According to r²SCAN, FeIn2S4 [Fd-3m] has a theoretical min. direct gap of 0.13 eV. As measured, FeIn2S4 (alloy, Fd-3m) has a band gap of 1.45 eV (80 K, optical transmission).

According to HSE, CaCl3Tl [Cmcm] has a theoretical min. direct gap of 5.24 eV, a theoretical band gap including spin-orbit coupling of 4.76 eV and a theoretical lowest direct bandgap including spin-orbit interaction of 5.03 eV.

According to HSE, ordered CsI0.2Br0.8 [Immm] has a theoretical min. direct gap of 5.04 eV, a theoretical band gap including spin-orbit coupling of 4.77 eV and a theoretical lowest direct bandgap including spin-orbit interaction of 4.77 eV.

At the HSE level, inverse trirutile Cr2O6Te shows a theoretical min. direct gap of 3.49 eV and a theoretical band gap including spin-orbit coupling of 3.50 eV.

At the HSE level, CsF6Pu2 [C2/m] shows a theoretical min. direct gap of 0.47 eV.

At the HSE level, AsLi2NaSe4 [I-42m] shows a theoretical min. direct gap of 1.76 eV and a theoretical band gap including spin-orbit coupling of 1.73 eV.

At the HSE level, C24H34CoN2O10 [P-1] shows a theoretical min. direct gap of 4.25 eV.

According to HSE, C12H32N2O9 [C2] has a theoretical min. direct gap of 6.94 eV and a theoretical band gap including spin-orbit coupling of 6.78 eV.

According to r²SCAN, Pr3WO6(BO3) [P63] (remark: 4f levels left out) has a theoretical min. direct gap of 3.83 eV, a theoretical band gap including spin-orbit coupling of 3.75 eV and a theoretical lowest direct bandgap including spin-orbit interaction of 3.76 eV.

At the r2SCAN+rVV10 level, Cl6Cu2KTl [R-3] shows a theoretical min. direct gap of 0.34 eV and a theoretical band gap including spin-orbit coupling of 0.26 eV.

At the HSE level, Ga4Se3S [P63mc] shows a theoretical min. direct gap of 1.99 eV and a theoretical band gap including spin-orbit coupling of 1.96 eV.

At the HSE level, Ca3GaN3 [R3m] shows a theoretical min. direct gap of 2.40 eV and a theoretical band gap including spin-orbit coupling of 2.39 eV.